compound	space group	case	functional	remark	computed VBM–CBM gap [eV]	lab value
(ScxLu1−x)2O3 (x = 0.75)	Ia-3	random-alloy phase	HSE06	-	5.75	-
LuxTb1−xVO4 (x = 0.5)	I41/amd	random-alloy phase	HSE06	4f levels left out	4.48	undoped Lu0.5Tb0.5VO4 (alloy, I41/amd): band gap = 3.0 eV (diffuse reflectance)
CdxZn1−xTe (x = 0.257)	F-43m	random-alloy phase	HSE06	-	2.07	-
ScVxP1−xO4 (x = 0.25)	I41/amd	random-alloy phase	HSE06	-	4.83	-